DFT results

Na2Ti6O13 in C2/m, no. 12 was studied in r2SCANh, where its atomic volume equals 12.1 Å³ per atom. When Na2Ti6O13 (C2/m) is measured, the volume is 12.20 Å³/atom (diffraction).